With HSE06, we obtain for TiGa12 (Im-3) (remark: doubtful: it includes the strain energy of another functional's geometry) an E_f of -0.1 eV per atom.

With PBEsol, we obtain for Co2Pd3Fe (Pmm2, No. 25) (-1.5% axial strain along [001] at fixed cross-section) a magnetic moment per atom of 1.3 μ_B/atom.

With HSE06, we obtain for RuNi2Al3 (P4/mmm, No. 123) a computed energy band gap of 0.0 eV.

With HISS, we obtain for CO2-III (under 1 GPa pressure) a computed Eg^dir of 10.02 eV and a hole effective mass mh* harmonically averaged over directions of 2.503 m_0.

Calculations on wurtzite MgTe with HSE06 yield a cell volume per atom of 34 Å3/atom. In the lab, it shows a volume of 32.42 Å³/atom (diffraction).

With B1WC, we obtain for ZrTeF2 (Pmmn) a computed energy band gap of 1.1 eV.

Calculations on CaGaAsO (P6_3mc, No. 186) with HSE06 yield a computed Eg^dir of 2.482 eV and a hole effective mass mh* harmonically averaged over directions of 0.228 m_0.

With PET-OMat-S (machine-learned potential), we obtain for V3Fe2 (P4/mmm) an E_f of -0.1 eV per atom.